{"compound": "Cu2SrGeSe4", "space_group": "Ama2", "method": "DFT (r2SCAN)", "calculated widest gap near the Fermi level [eV]": 0.919, "calculated gap between filled and empty levels [eV]": 0.919}
{"compound": "lithium bromide LiBr", "space_group": "F-43m", "system": "neutral interstitial Kr (Kr_i), 54-atom cell", "method": "DD-RSH-CAM", "calculated widest gap near the Fermi level [eV]": 7.241, "calculated gap between filled and empty levels [eV]": 7.241, "observed": "undoped LiBr (NaCl structure, Fm-3m): band gap 7.95 eV"}
{"compound": "Pb6CdSnS8", "space_group": "P2/m", "method": "M06-2X", "calculated widest gap near the Fermi level [eV]": 2.644, "calculated gap between filled and empty levels [eV]": 2.644}
{"compound": "Sr2TiPbO6", "space_group": "P21/c", "method": "DFT (r2SCAN)", "calculated widest gap near the Fermi level [eV]": 2.297, "calculated gap between filled and empty levels [eV]": 2.297}
{"compound": "ZnS", "space_group": "P3m1", "system": "Hf substituting for Zn (site 2 of 8), 1 in 24", "method": "DFT (r2SCAN)", "remark": "doubtful: the moment doesn't fit the electron count, so bands are partly filled on this k-mesh", "calculated widest gap near the Fermi level [eV]": 2.396, "calculated gap between filled and empty levels [eV]": 0.000, "observed": "undoped ZnS (phase not stated): band gap 3.6 eV (300 K)"}
{"compound": "ordered Cd0.5Zn0.5S0.5Se0.5", "space_group": "Pm", "system": "neutral Se on the S site (Se_S) (site 2 of 4), 32-atom cell", "method": "hybrid DFT (HSE06)", "calculated widest gap near the Fermi level [eV]": 1.837, "calculated gap between filled and empty levels [eV]": 1.837, "observed": "Cd0.5Zn0.5S0.5Se0.5 (wurtzite, P63mc): band gap 2.43 eV (film, 300 K, optical transmission)"}
{"compound": "ordered Rb2K0.5Na0.5Sb", "space_group": "P-6m2", "system": "substitutional Sn impurity at the Sb site (Sn_Sb) (next to 3 K and 8 Rb), 1 in 8", "method": "HSEsol", "remark": "doubtful", "calculated widest gap near the Fermi level [eV]": 0.229}
{"compound": "In2CdGeN4", "space_group": "I-42m", "system": "neutral Cd self-interstitial (Cd_i), 32-atom cell", "method": "hybrid DFT (HSE06)", "calculated widest gap near the Fermi level [eV]": 0.731, "calculated gap between filled and empty levels [eV]": 0.000}
{"compound": "Mg2Pb4S5Se", "space_group": "Pmm2", "system": "Te substituting for S (site 3 of 5), 1 in 20", "method": "PBE0-1/3", "calculated widest gap near the Fermi level [eV]": 2.200, "calculated gap between filled and empty levels [eV]": 2.200}
{"compound": "magnesium cadmium zinc sulfide Mg3CdZn2S6", "space_group": "Cm", "system": "substitutional Na impurity at the Mg site (Na_Mg) (site 1 of 3), 1 in 9", "method": "DFT (r2SCAN)", "calculated widest gap near the Fermi level [eV]": 2.727, "calculated gap between filled and empty levels [eV]": 0.000}
{"compound": "potassium indium chloride KInCl3", "space_group": "R3", "system": "substitutional Cd impurity at the In site (Cd_In) (site 1 of 2), 1 in 8", "method": "hybrid DFT (HSE06)", "calculated widest gap near the Fermi level [eV]": 1.910, "calculated gap between filled and empty levels [eV]": 0.000}
{"compound": "lithium ruthenium fluoride LiRuF6", "space_group": "P312", "system": "neutral Li self-interstitial (Li_i), 24-atom cell", "method": "hybrid DFT (HSE06)", "remark": "doubtful: the run may have ended in a false, metastable or unconverged electronic or spin state", "calculated widest gap near the Fermi level [eV]": 1.571, "largest spin moment on one atom [μB]": 2.090}
{"compound": "Bi3SbSTe5", "space_group": "Cm", "system": "neutral Te vacancy (V_Te) (site 5 of 5), 30-atom cell", "method": "HSE06+D3(BJ)", "calculated widest gap near the Fermi level [eV]": 0.594, "calculated gap between filled and empty levels [eV]": 0.594}
{"compound": "MgZn2O3", "space_group": "Amm2", "system": "Al substituting for Zn (site 3 of 4), 1 in 8", "method": "hybrid DFT (HSE06)", "calculated widest gap near the Fermi level [eV]": 2.540, "calculated gap between filled and empty levels [eV]": 0.000, "observed": "MgZn2O3 (alloy, P63mc): band gap 3.99 eV (film, optical transmission)"}
{"compound": "rubidium beryllium chloride RbBeCl3", "space_group": "C2/m", "system": "neutral Cl vacancy (V_Cl) (4-fold site), 30-atom cell", "method": "HSE12s", "calculated widest gap near the Fermi level [eV]": 4.587, "calculated gap between filled and empty levels [eV]": 1.688, "net spin moment of the cell [μB]": 1, "largest spin moment on one atom [μB]": 0.181}
{"compound": "cadmium indium gallium oxide CdInGaO4", "space_group": "Cm", "method": "DFT-LDA", "calculated widest gap near the Fermi level [eV]": 0.273, "calculated gap between filled and empty levels [eV]": 0.273}
{"compound": "CsK2Sb", "space_group": "Fm-3m", "system": "As substituting for Sb, 1 in 8", "method": "DD-r2SCANH", "calculated widest gap near the Fermi level [eV]": 2.014, "calculated gap between filled and empty levels [eV]": 2.014, "observed": "undoped CsK2Sb (Fm-3m): band gap 1.0 eV"}
{"compound": "Ca2HgI4", "space_group": "R-3m", "system": "Zn substituting for Hg, 1 in 4", "method": "r2SCAN+rVV10", "calculated widest gap near the Fermi level [eV]": 2.109, "calculated gap between filled and empty levels [eV]": 2.109}
{"compound": "LiZrRhSn", "space_group": "F-43m", "system": "Co substituting for Rh, 1 in 8", "method": "HSE12s", "calculated widest gap near the Fermi level [eV]": 1.465, "calculated gap between filled and empty levels [eV]": 1.465}
{"compound": "cubic double perovskite NbAlSr2O6", "system": "substitutional Cd impurity at the Nb site (Cd_Nb), 1 in 4", "method": "hybrid DFT (HSE06)", "calculated widest gap near the Fermi level [eV]": 3.311, "calculated gap between filled and empty levels [eV]": 0.000, "net spin moment of the cell [μB]": 3, "largest spin moment on one atom [μB]": 0.385}
{"compound": "NiBiF5", "space_group": "C2/c", "system": "Sn substituting for Bi, 1 in 4", "method": "PBEsol+U", "remark": "not the ground state; doubtful", "calculated widest gap near the Fermi level [eV]": 1.634}
{"compound": "Ca3PBr3", "space_group": "Pm-3m", "system": "Cu substituting for Ca, 16.7% Cu", "method": "r2SCAN+D3(BJ)", "calculated widest gap near the Fermi level [eV]": 2.027, "calculated gap between filled and empty levels [eV]": 0.000}
{"compound": "orthorhombic perovskite AlScO3", "method": "MN12-SX", "calculated widest gap near the Fermi level [eV]": 6.972, "calculated gap between filled and empty levels [eV]": 6.972}
{"compound": "zincblende ZnTe", "system": "substitutional vanadium impurity at the Zn site, 25% V", "method": "DFT-LDA", "remark": "doubtful", "calculated widest gap near the Fermi level [eV]": 0.486, "observed": "undoped ZnTe (F-43m): band gap 2.26 eV"}